Computed values

Calculations on In4AlP2Sb3 (Imm2) with PET-MAD-S 1.6 (machine-learned potential) yield a volume of 30 Å³ per atom.
With GGA-PBEsol, we obtain for tetragonal PuPt2Si2 (plutonium platinum silicide) (P4/nmm) (+1.5% biaxial strain in the (001) plane, other dimensions held) (remark: not the ground state) a mean distance to the nearest neighbour of 2.583 Å, a shortest distance from Pu to its first shell of neighbours of 3.191 Å and a longest distance from Pu to its first shell of neighbours of 3.284 Å.
Calculations on InGaAl4N2P4 (Cm) with DD-RSH-CAM yield a calculated band gap of 1.6 eV.
Calculations on YWAs3 (P21/m) (-0.5% biaxial strain in the (001) plane) with r²SCAN yield a volume of 30 Å³ per atom.
Calculations on PtNi (Pmmn) (+1% uniaxial strain along [001]) with EAM (force field) yield a volume of 13 Å³ per atom.
Calculations on trigonal Sn5Ge10Pb (P3m1) (+2% biaxial strain in the (0001) plane) with PBEsol+SOC yield a calculated band gap of 0.0 eV.
Calculations on tetragonal Co-Rh compound Co4Rh (I4/m) (at 16 GPa) with GGA-PBEsol yield a volume of 10 Å³ per atom.
With PET-OMat-S (machine-learned potential), we obtain for Cu2CdSnSe4 (Pmm2) a shear modulus (Hill average) of 17.99 GPa, a Young's modulus (Hill average) of 48.35 GPa, a Poisson's ratio (Hill average) of 0.344, a longitudinal speed of sound in a polycrystal of 3.711 km/s, a transverse speed of sound in a polycrystal of 1.810 km/s and an elastic Debye temperature of 205.7 K.
With LDA, we obtain for trigonal ordered InP0.5As0.5 (P-3m1) (P-3m1 order with 25% unlike pairs) (remark: doubtful: it includes the strain energy of another functional's geometry) an energy relative to the P-3m1 order with 12% unlike pairs of -0.973 meV/atom.
Calculations on V2SSe3 (Pmm2) with PET-OMat-S (machine-learned potential) (remark: doubtful: it includes the strain energy of another functional's geometry) yield an energy of formation of -0.7 eV per atom.
With optPBE-vdW, we obtain for hexagonal HgBeP (mercury beryllium phosphide) (P6_3/mmc) a lowest optical phonon at the zone centre (negative if imaginary) of -84.32 cm⁻¹.
Calculations on orthorhombic Pt-Cu-Al compound Pt3Cu3Al2 (Pmmm) with PET-OMat-S (machine-learned potential) yield a bulk modulus of 177 GPa.
With PET-OMat-S (machine-learned potential), we obtain for orthorhombic Nb-Mo compound Nb5Mo (Cmmm) a volume of 18 Å³ per atom.
Calculations on Sc2InN (R-3m) with TPSS yield a density of states within about 0.2 eV of the Fermi level of 0.520 states/eV per atom and a mean Fermi velocity of 4.496 10⁵ m/s.
Calculations on cesium sodium scandium chloride double perovskite (-1% biaxial strain in the (001) plane) with GGA-PBEsol yield a volume of 28 Å³ per atom.
With r²SCAN, we obtain for Pb3CdSSe3 (P4mm) (-1% biaxial strain in the (001) plane) a lattice constant a of 4.225 Å, a lattice constant c of 12.05 Å, a density of 7.740 g/cm³, a longest distance from Cd to its first shell of neighbours of 2.989 Å and a strain normal to the (001) plane of 0.268 %.
Calculations on tetragonal Mn-Ni-Ga compound MnNi2Ga3 (P4/mmm) (on the lattice of MnNi2Al3) with r²SCAN yield a bulk modulus of 145 GPa.
Calculations on TiVMn4 (P-3m1) (on the lattice of TiNbMn4) with GGA-PBEsol yield a density of states within about 0.4 eV of the Fermi level of 1.487 states/eV per atom.
Calculations on orthorhombic CaVCrB6 (calcium vanadium chromium boride) (Imm2) with GGA-PBEsol yield a calculated band gap of 0.0 eV.
Calculations on tetragonal Ba-Sr-Ca compound BaSr4Ca4 (I4/mmm) with GGA-PBEsol yield an energy of formation of 0.0 eV per atom.
Calculations on tetragonal K2NiCl5 (potassium nickel chloride) (I4mm) with r2SCAN+SOC yield a largest spin moment on one atom of 0.842 μB and a largest orbital moment on one atom, in size of 0.020 μB.
Calculations on orthorhombic HfVNb2N2 (hafnium vanadium niobium nitride) (Amm2) with HSE yield a density of states within about 0.2 eV of the Fermi level of 0.488 states/eV per atom.
Calculations on AgSn2Se3 (C2/m) (C2/m order) with MACE-MPA-0 (machine-learned potential) yield a transverse speed of sound in a polycrystal of 1.683 km/s and an elastic Debye temperature of 192.8 K.
With HSE, we obtain for L10 AuCu (P4/mmm) (-4.5% biaxial strain in the (100) plane, other dimensions held) a calculated band gap of 0.0 eV.
With GGA-PBEsol, we obtain for Hg8S3Se4Te (P4/mmm) a volume of 23 Å³ per atom.
With MACE-MPA-0 (machine-learned potential), we obtain for CoMn (Pnma) a volume of 11 Å³ per atom.
Calculations on triclinic C3H20Cl2N2O5Pt (P-1) with HSE06+D3(BJ) (remark: doubtful: the cell isn't fully relaxed) yield a volume of 9 Å³ per atom. Measurements on it find a volume of 9.32 Å³/atom (150 K, diffraction).
With LDA, we obtain for Hf2ZrGeO8 (P-42m) a calculated band gap of 3.8 eV.
Calculations on tetragonal BNH2 (P4_32_12) (at 1.5 GPa) with non-SCC DFTB+LJ (tight binding) (remark: doubtful) yield a hole mass (harmonic mean over directions) of 7.743 m_e.
Calculations on monoclinic Ti-W-Co-Al compound TiWCoAl6 (P2) with PET-OMat-S (machine-learned potential) yield a volume of 15 Å³ per atom.
With GGA-PBEsol, we obtain for hexagonal Ca-La-Y-Cu compound CaLaYCu6 (P6/mmm) (remark: without LO-TO splitting) a top optical phonon of 233 cm⁻¹.
Calculations on monoclinic Ca2CoTeO6 (P2_1/c) (spins alternating (001) planes) with r²SCAN yield a net moment of 0.0 μB per atom.